Calculated properties

r2SCAN+D3(BJ) run on C3H9ClSi (P2_1/m), +3.6% shear strain between [001] and [010] (remark: doubtful) finished: reciprocal of the direction-averaged inverse hole effective mass = 2.108 mₑ
optB88-vdW run on CSi (P3m1) finished: reciprocal of the direction-averaged inverse hole effective mass = 0.579 mₑ; vs observed: CSi (6H, P63mc): hole mass = 1 m_e (single overall value)
DFT-r2SCAN run on GeO8Si2Ti (P3) (remark: doubtful) finished: reciprocal of the direction-averaged inverse hole effective mass = 2.122 mₑ
HLE17 run on Ca2CdI2O2 (C2/m) finished: reciprocal of the direction-averaged inverse hole effective mass = 0.836 mₑ, median optical transition energy = 7.238 eV
DFT-r2SCAN run on Mg2Hg3SeSTe3 (C2221), on the lattice of Mg2Cd3SeSTe3 finished: reciprocal of the direction-averaged inverse hole effective mass = 0.237 mₑ
DFT-PBEsol run on chalcopyrite CuGaTe2 (I-42d), +1% uniaxial strain along [110] finished: reciprocal of the direction-averaged inverse hole effective mass = 0.094 mₑ, energy difference ΔE with respect to the unstrained lattice = 0.603 meV per atom, uniaxial stress (tension positive) = 0.720 GPa; vs observed: CuGaTe2 (I-42d): hole mass = 0.65 m_e (powder, doped, 300 K, density-of-states mass from measured Seebeck and Hall data)
DFT-r2SCAN run on C3H6CrN2O6 (P2_1/m), -0.75% biaxial strain in the (001) plane (remark: doubtful) finished: reciprocal of the direction-averaged inverse hole effective mass = 5.139 mₑ
OFR2 run on AgCd2Cu3S8Si2 (C2) finished: reciprocal of the direction-averaged inverse hole effective mass = 0.680 mₑ
mTASK run on C6H8B2O4 (P-1), +2.4% biaxial strain in the (010) plane (remark: doubtful) finished: reciprocal of the direction-averaged inverse hole effective mass = 2.081 mₑ
r2SCAN+D3(BJ) run on Mo3Se8W (P-6m2), -1% biaxial strain in the (0001) plane finished: reciprocal of the direction-averaged inverse hole effective mass = 1.014 mₑ
DFT-r2SCAN run on CaMgO6Zr2 (Pmn2_1) finished: reciprocal of the direction-averaged inverse hole effective mass = 0.926 mₑ
HLE17 run on CaSbO3 (R-3) (remark: doubtful) finished: reciprocal of the direction-averaged inverse hole effective mass = 1.588 mₑ
DFT-r2SCAN run on BaCO3 (Pmmn) (remark: doubtful) finished: reciprocal of the direction-averaged inverse hole effective mass = 2.173 mₑ
mTASK run on Br2CsNa (P4/nmm), -1.5% biaxial strain in the (001) plane (remark: doubtful) finished: reciprocal of the direction-averaged inverse hole effective mass = 1.445 mₑ
rev-vdW-DF2 run on BiFeO3 (P4mm), +1.5% uniaxial strain along [100] (remark: doubtful) finished: reciprocal of the direction-averaged inverse hole effective mass = 1.106 mₑ
AK13 run on Ag3InO8P2 (C2/m), +3% biaxial strain in the (001) plane, other dimensions held finished: reciprocal of the direction-averaged inverse hole effective mass = 2.993 mₑ